W5Te8 (C2/m), +1.5% uniaxial strain along [001] by DFT (PBEsol) → mean atomic volume 23 Å^3/atom
Pb3Sn2HgTe6 (C2/m) by HSE12 → computed band gap E_g 0.0 eV
Sc₃RhCo₂ (I4/mmm), I4/mmm site ordering, fraction of unlike pairs = 56% by r2SCAN meta-GGA → spin polarization near the Fermi level 16.83 %, largest local magnetic moment (spin contribution) 1.103 μB
monoclinic Cu2SiS3 (Cc), -1.5% biaxial strain in the (001) plane by HSE12 → computed band gap E_g 2.9 eV; vs experimental value: unstrained Cu2SiS3 (Cc): band gap 2.56 eV (powder)
Nb₃WMo₃ (Fmm2) by MACE-MPA-0 (machine-learned potential) → lowest ω_opt(Γ) (< 0 if imaginary) 44.28 cm-1
YTaO₄ (Cmc2₁), +3% strain applied along the [001] axis by PET-MAD-S 1.6+D3(BJ) (machine-learned potential) → total energy per atom referenced to zero strain 6.544 meV atom⁻¹, axial stress under uniaxial loading (tensile positive) 5.449 GPa
Hf₂Sn₃S₄Se₆ (P3m1), +1.5% (0001) biaxial strain, out-of-plane dimension fixed by HSE06+D3(BJ) → computed band gap E_g 1.3 eV
C26H16O2 (P21/c) by r²SCAN+D3(BJ)-ATM → electron effective mass 1.40 m0
Al2Au2Sn (P3m1), on the lattice of Ga2Au2Sn by DFT (PBEsol) → N(E) within ~0.2 eV of E_F 0.407 states/eV per atom
BiVCl₆ (R3̄), +2% strain applied along the [0001] axis by DFT-LDA → N(E) within ~0.2 eV of E_F 0.741 states/eV per atom, spin polarization near the Fermi level 100 %, largest local magnetic moment (spin contribution) 1.747 μB, total energy per atom referenced to zero strain 1.257 meV atom⁻¹, axial stress under uniaxial loading (tensile positive) 0.888 GPa
KYbO2 (R-3m) by DFT (PBEsol) → electron effective mass 0.63 m0
BaRh₃Cu₂ (P6/mmm) by TM → mean atomic volume 17 Å^3/atom
Ac₂SeTeBr₂ (P3̄m1) by HSE06 hybrid DFT → mean atomic volume 32 Å^3/atom
PdAg3 (P63/mmc) by WC → N(E) within ~0.2 eV of E_F 0.300 states/eV per atom
Sc₂Ti₂O₇ (Fd3̄m) by DFT (PBEsol) → computed band gap E_g 2.3 eV
C₄H₅NO₄S (P1̄), +2% (100) biaxial strain, out-of-plane dimension fixed by r²SCAN+D3(BJ) → hole effective mass (harmonic mean over directions) 5.275 m0, total energy per atom referenced to zero strain 0.610 meV atom⁻¹, average in-plane stress (tensile positive) 0.461 GPa